Calculations on monoclinic Ba3Zn2P4 (C2/m) with HSE06 yield an atomic volume of 25.9 Å³ per atom.
Calculations on rhombohedral Cs2SnHgCl6 (R-3) with PBEsol yield an atomic volume of 31.1 Å³ per atom.
Calculations on Au4InPd7 (P-43m) with OFR2 yield an atomic volume of 19.0 Å³ per atom.
With r2SCAN, we obtain for monoclinic ordered Pt5In0.5Ga0.5 (C2/m) an atomic volume of 15.5 Å³ per atom.
With GAM, we obtain for W3Ta (Pmm2) an atomic volume of 16.7 Å³ per atom.
With r²SCAN+D4, we obtain for BaPo (Fm-3m) an atomic volume of 46.2 Å³ per atom.
With GFN1-xTB (tight binding), we obtain for tetragonal Ti3TaCN3 (P4/mmm) an atomic volume of 8.7 Å³ per atom.
Calculations on rhombohedral GeBiSe3 (R-3) with PET-OMat-S+D3(BJ) (machine-learned potential) yield an atomic volume of 27.0 Å³ per atom.
With MACE-MPA-0 (machine-learned potential), we obtain for Mg6SSe2Te3 (Pm) an atomic volume of 29.8 Å³ per atom.
Calculations on cubic ordered LiMg0.5Cd0.5 (Fm-3m) with LAK yield an atomic volume of 19.4 Å³ per atom.
Experimentally, Lu2C3N6 (R-3c) has a volume of 15.13 Å³/atom (293 K, diffraction). With PBEsol, we obtain for rhombohedral Lu2C3N6 (R-3c) an atomic volume of 15.1 Å³ per atom.
Calculations on Ta2CrFe (Fm-3m) (+3% biaxial strain in the (001) plane) with r2SCAN yield an atomic volume of 14.9 Å³ per atom.
Calculations on Zr2HfNbSe8 (C2/m) (+1% biaxial strain in the (100) plane) with optPBE-vdW yield an atomic volume of 25.8 Å³ per atom.
Calculations on CoPtCu (Imm2) with EAM (force field) yield an atomic volume of 12.1 Å³ per atom.
Experimentally, PtTe2 (P-3m1) has a volume of 24.43 Å³/atom (diffraction). With HSE06+D3(BJ), we obtain for PtTe2 (P-3m1) an atomic volume of 23.1 Å³ per atom.
Calculations on tetragonal PtNi2Ga (P4/mmm) with HISS (remark: doubtful: it relaxed to a cell whose proportions differ from the given one's by over 8%) yield an atomic volume of 13.2 Å³ per atom.
Calculations on MgCd2SeSTe (Cm) with PBEsol yield an atomic volume of 28.2 Å³ per atom.
Calculations on tetragonal ZnHfBi (P4/nmm) with HISS yield an atomic volume of 22.3 Å³ per atom.
With MACE-MPA-0 (machine-learned potential), we obtain for NaLi2Ac3Sb3H3 (R3) an atomic volume of 21.8 Å³ per atom.
When Ti2N (P42/mnm) is measured, the volume is 12.37 Å³/atom (diffraction). With HSE06, we obtain for epsilon-Ti2N (P4_2/mnm) an atomic volume of 12.1 Å³ per atom.
Experiment gives unstrained BeSiN2 (Pna21) a volume of 8.36 Å³/atom (diffraction). With PBEsol, we obtain for chalcopyrite BeSiN2 (I-42d) (-1.5% biaxial strain in the (100) plane) an atomic volume of 8.2 Å³ per atom.
With r²SCAN-L, we obtain for orthorhombic Rb2Cu2HfS4 (C222) (+3% [001] uniaxial strain) an atomic volume of 24.4 Å³ per atom.
Calculations on trigonal K3BrI2 (P-3m1) with HSE06 yield an atomic volume of 42.6 Å³ per atom.
Calculations on cubic Ba2AlTaO6 (Fm-3m) with B1WC yield an atomic volume of 12.4 Å³ per atom.